Formula; Space group; Case; Method; Remark; Result; experiment
orthorhombic Al3NP2; No. 44; at 5 GPa; r2SCAN meta-GGA; -; lowest optical phonon at the zone centre (negative if imaginary) 153.2 cm⁻¹; -
tetragonal Ir2Ni2GeSi; No. 99; -; PET-OMat-S (machine-learned potential); -; volume 13 Å³/atom; -
rhombohedral RbO3Cl; No. 160; on the lattice of CsO3Cl; HSE06 hybrid DFT; -; calculated smallest direct gap 7.356 eV; -
Cu2ZnGeSe4; I-4; -; TM; -; calculated smallest direct gap 0.190 eV; band gap 1.38 eV (powder, diffuse reflectance)
trigonal SnPtS3Te; No. 156; -; LDA (VWN); -; density of states within about 0.2 eV of the Fermi level 0.286 states/eV per atom; -
In5GaAs3PSb2; P1; -; DFT (PBEsol); -; bulk modulus 54 GPa; -
alpha-Sb2Te3; -; +1.6% uniaxial strain along [1-100], other dimensions held; MACE-MPA-0+D3(BJ) (machine-learned potential); -; lowest optical phonon at the zone centre (negative if imaginary) 53.93 cm⁻¹; -
rhombohedral LuAgSeTe; No. 166; -; r2SCAN meta-GGA; -; mean electron mass 0.49 m_e; -
NaIrSe2; R3m; -; r2SCAN meta-GGA; -; energy of formation -0.7 eV/atom; -
rhombohedral ZrMo4VN6; No. 146; on the lattice of ZrNb4VN6; HSE06 hybrid DFT; -; calculated band gap 0.0 eV; -
trigonal Zn3Hg3Se5Te; No. 156; -; r²SCAN+SOC; -; volume 27 Å³/atom; -
rhombohedral Si5C2Ge2Sn; No. 160; -; DFT-LDA; doubtful: it includes the strain energy of another functional's geometry; energy of formation 0.5 eV/atom; -
monoclinic MgVAsO2F8; No. 8; -; HSE06+D3(BJ); -; volume 14 Å³/atom; -
cubic NaAu3TiTe4; No. 215; -; r2SCAN meta-GGA; -; mean electron mass 0.37 m_e; -
monoclinic Cs3Rb3Au2Br4; No. 12; -; r2SCAN meta-GGA; -; "mean distance from Rb to its 6 nearest neighbours 3.515 Å; mean distance from Cs to its 6 nearest neighbours 3.613 Å"; -
cubic BaCaAuP; No. 216; -; PET-OMAD-S (machine-learned potential); -; volume 26 Å³/atom; -
triclinic ordered PtI0.75Br1.25; No. 1; -; r2SCAN meta-GGA; doubtful; hole mass (harmonic mean over directions) 2.616 m_e; -
tetragonal V8MoWAl2; No. 139; -; WC; -; density of states within about 0.4 eV of the Fermi level 0.985 states/eV per atom; -
trigonal KIrTe2; No. 164; -; optB88-vdW; -; "elastic constant C13 30.04 GPa; elastic constant C33 64.70 GPa; elastic constant C44 27.42 GPa; Poisson's ratio (Hill average) 0.262; longitudinal speed of sound in a polycrystal 3.551 km/s; transverse speed of sound in a polycrystal 2.016 km/s"; -
rhombohedral HfTeH2; No. 160; -; HSE06 hybrid DFT; without LO-TO splitting; top optical phonon 1299 cm-1; -
rhombohedral Hg4MgS4Se; No. 160; -; HSE06 hybrid DFT; -; energy of formation -0.5 eV/atom; -
BaCaZn2Si2; P-3m1; -; HSE06 hybrid DFT; -; calculated band gap 0.0 eV; -
tetragonal AgCu2InSe4; No. 121; on the lattice of AgCd2InSe4; PET-MAD-S 1.6 (machine-learned potential); -; lowest optical phonon at the zone centre (negative if imaginary) 45.45 cm⁻¹; -
orthorhombic Ca2AuZn2; No. 71; -; N12; -; energy of formation -0.3 eV/atom; -
Sc2SeTe; C2/m; -; TM; -; density of states within about 0.4 eV of the Fermi level 0.580 states/eV per atom; -
tetragonal Ti5WAu2; No. 115; -; DFT-LDA; -; energy of formation -0.4 eV/atom; -
cubic MnIn; No. 221; -; DFT-LDA; not the ground state; calculated band gap 0.0 eV; -
rhombohedral Ga2O3; No. 148; -; r²SCAN+D3(BJ)-ATM; without LO-TO splitting; top optical phonon 696 cm-1; Ga2O3 (monoclinic beta, C2/m): highest zone-centre phonon 766.7 cm⁻¹ (single crystal, 300 K, Raman scattering)
tetragonal LiKSO4; No. 82; -; r²SCAN+D3(BJ); -; volume 15 Å³/atom; LiKSO4 (P63): volume 14.12 Å³/atom (diffraction)
trigonal MgCdHg4Te6; No. 156; +1.5% biaxial strain in the (0001) plane; GAM; -; "energy relative to the unstrained cell 2.533 meV/atom; mean in-plane stress, positive in tension 0.776 GPa"; -
orthorhombic ordered Sc0.75Al0.25N; No. 65; -1.5% biaxial strain in the (001) plane; r2SCAN meta-GGA; -; "energy relative to the unstrained cell 8.138 meV/atom; mean in-plane stress, positive in tension -7.927 GPa"; -
tetragonal ordered Mg0.5Hg0.5Se; No. 122; -; PET-OMat-S (machine-learned potential); -; lowest optical phonon at the zone centre (negative if imaginary) 29.77 cm⁻¹; -